{"compound": "TiNb3Co8", "space_group": "P-4m2", "method": "PBE", "density of states N(E) averaged over approximately E_F ± 0.4 eV [states/eV per atom]": 1.553, "spin polarisation near the Fermi level [%]": -7.72, "largest on-site spin moment [μ_B]": 0.305}
{"compound": "ordered TiGe0.25Si1.75", "space_group": "C2", "method": "WC", "density of states N(E) averaged over approximately E_F ± 0.4 eV [states/eV per atom]": 0.351}
{"compound": "Al4Hf3C6", "space_group": "R-3m", "method": "vdW-DF-C09", "density of states N(E) averaged over approximately E_F ± 0.4 eV [states/eV per atom]": 0.138}
{"compound": "Sc", "space_group": "Im-3m", "method": "PBE", "density of states N(E) averaged over approximately E_F ± 0.4 eV [states/eV per atom]": 2.261, "G_VRH [GPa]": 10.79, "Hill Young's modulus E_H [GPa]": 30.35, "total energy relative to the hexagonal close-packed (A3) phase [meV per atom]": 104.2, "VRH Poisson's ratio": 0.406, "measured": "Sc (P63/mmc): shear modulus 29.1 GPa (CRC handbook value), Young's modulus 74 GPa, Poisson's ratio 0.279 (polycrystal, 295 K)"}
{"compound": "CoNi2Al3", "space_group": "P4/mmm", "method": "LDA", "density of states N(E) averaged over approximately E_F ± 0.4 eV [states/eV per atom]": 0.489, "largest on-site spin moment [μ_B]": 0.000}
{"compound": "Co3Ni2Si10", "space_group": "C2/m", "system": "+2% uniaxial strain along [010]", "method": "r2SCAN", "density of states N(E) averaged over approximately E_F ± 0.4 eV [states/eV per atom]": 0.211}
{"compound": "HfNb3Si8", "space_group": "C222", "method": "PBE", "density of states N(E) averaged over approximately E_F ± 0.4 eV [states/eV per atom]": 0.304}
{"compound": "SnReS2Se2", "space_group": "P3m1", "method": "LDA", "density of states N(E) averaged over approximately E_F ± 0.4 eV [states/eV per atom]": 0.495}
{"compound": "Si4C3Ge", "space_group": "P63mc", "method": "LDA", "density of states N(E) averaged over approximately E_F ± 0.4 eV [states/eV per atom]": 0.200}
{"compound": "Pt5B4", "space_group": "P63/mmc", "method": "RPBE", "density of states N(E) averaged over approximately E_F ± 0.4 eV [states/eV per atom]": 0.356}
{"compound": "Mn3GaN", "space_group": "Pm-3m", "system": "spins alternating (111) planes", "method": "SCAN", "density of states N(E) averaged over approximately E_F ± 0.4 eV [states/eV per atom]": 0.592, "largest on-site spin moment [μ_B]": 2.889, "measured": "Mn3GaN (cubic, Pm-3m): ordered moment 2.34 μB (for Mn, 4.2 K)"}
{"compound": "TaNbMoP3", "space_group": "Amm2", "system": "+2% uniaxial strain along [100]", "method": "PBEsol", "density of states N(E) averaged over approximately E_F ± 0.4 eV [states/eV per atom]": 0.358, "strain energy per atom [meV per atom]": 5.645, "uniaxial stress (+ tensile, − compressive) [GPa]": 6.098}